First-principles data

Within hybrid DFT (HSE06), orthorhombic ZnBe₂O₃ (Fdd2) is found to have a calculated bandgap energy of 5.61 eV.

Within r²SCAN+U, monoclinic titania (TiO₂) (C2/m) is found to have a calculated bandgap energy of 2.96 eV. When TiO2 (anatase, I41/amd) is measured, the band gap is 3.2 eV.

Within DFT (r2SCAN), TaCu3Po3Se (R3m) is found to have a calculated bandgap energy of 0.99 eV.

Within hybrid DFT (HSE06), BaPbAl4B4O14 (Amm2) is found to have a calculated bandgap energy of 5.99 eV.

InN (Pnnm) was studied in hybrid DFT (HSE06), where its calculated bandgap energy equals 0.68 eV. When InN (wurtzite, P63mc) is measured, the band gap is 0.69 eV (298 K).

Within r²SCAN+rVV10, orthorhombic MgSc₂HfTe₆ (Fdd2) (remark: without spin-orbit coupling) is found to have a calculated bandgap energy of 0.25 eV.

orthorhombic tin antimonide (SnSb) (Cmcm) was studied in r²SCAN+rVV10, where its calculated bandgap energy equals 0.00 eV. Measurements on SnSb (alloy, R-3m) find a band gap of 0 eV (metallic, no gap).

monoclinic CsBa₆Ru₂Ir₃O₁₈ (C2/m) was studied in hybrid DFT (HSE06), where its calculated bandgap energy equals 0.66 eV.